Simulation summary

- MoSSe, free-standing 2D crystal: hybrid DFT (HSE06) (remark: doubtful) WF 5.12 eV
- 51R-SiC (#160), +2% equibiaxial strain in (0001): SevenNet-0 (machine-learned potential) energy difference ΔE with respect to the unstrained lattice 12.08 meV per atom, ⟨σ_∥⟩ (tension positive) 8.938 GPa
- BAlSb2 (#160), +1% equibiaxial strain in (0001): DFT (PBE) unit cell dimension a 4.088 angstrom, lattice constant c 20.33 angstrom, crystal density 4.761 g cm⁻³, average distance from each atom to its closest neighbor 2.414 angstrom, smallest first-neighbour distance of aluminum 2.596 angstrom, maximum distance from Al to its first-shell neighbors 2.696 angstrom
- CoIn2Ni (P4/mmm): MACE-MPA-0 (machine-learned potential) average volume per atom 15.4 Å³ per atom
- SnSiO4 (#65), -1% equibiaxial strain in (001): DFT (PBEsol) hole effective mass m_h* harmonically averaged over directions 1.317 m0, energy difference ΔE with respect to the unstrained lattice 3.109 meV per atom, ⟨σ_∥⟩ (tension positive) -4.471 GPa
- AlB3N3P (#8), under uniaxial strain of -0.5% in the [001] direction: PET-OMat-S (machine-learned potential) average volume per atom 8.7 Å³ per atom
- NbZrHfN3 (#44), under uniaxial strain of +2% in the [100] direction: DFT (PBEsol) maximum distance from Hf to its first-shell neighbors 2.227 angstrom, average lateral strain -0.553 %
- CrPI (#187): RPBE DOS within ~0.2 eV of E_F 0.708 states/eV per atom, spin polarization ratio near the Fermi energy 59.11 %, maximum local spin moment 3.396 Bohr magnetons
- NiTiSi2 (#123), +3% equibiaxial strain in (001): PET-OMat-S (machine-learned potential) lowest optical-branch frequency at the BZ center (negative for an imaginary mode) 91.89 cm⁻¹
- CsCl-type CsI: PBEsol+D3(BJ) hole effective mass m_h* harmonically averaged over directions 0.759 m0
- V2H (#12), +3% equibiaxial strain in (001): DFT (PBEsol) unit cell dimension a 4.511 angstrom, lattice constant b 3.007 angstrom, lattice constant c 4.285 angstrom, crystal density 5.929 g cm⁻³, average distance from each atom to its closest neighbor 1.776 angstrom, smallest first-neighbour distance of vanadium 1.776 angstrom; vs measured: V2H (C2/m): a = 4.457, b = 3.002, c = 4.476 Å (powder, 300 K, on the paper's own axes)
- LiFeP (P4/nmm): DFT (PBEsol) average volume per atom 13.1 Å³ per atom
- MnFe3Pt4 (I4/mmm): PET-OMat-S (machine-learned potential) (remark: not the ground state) polycrystalline shear modulus in the Voigt-Reuss-Hill approximation 72.63 GPa, VRH-averaged elastic modulus E 191.2 GPa, single-crystal elastic constant C11 282.1 GPa, single-crystal elastic constant C12 74.29 GPa, single-crystal elastic constant C13 151.8 GPa, single-crystal elastic constant C33 252.7 GPa
- Al2PAs (#160), -2.4% equibiaxial strain in (0001): DFT (PBE) (remark: without LO-TO splitting) ω_max(Γ) 425 cm⁻¹
- Ti3SrBa2O9 (#25), under uniaxial strain of +2% in the [010] direction: DFT (PBE) lowest optical-branch frequency at the BZ center (negative for an imaginary mode) -213.0 cm⁻¹
- Co3NiSi4 (R3): DFT (r2SCAN) DOS within ~0.2 eV of E_F 0.379 states/eV per atom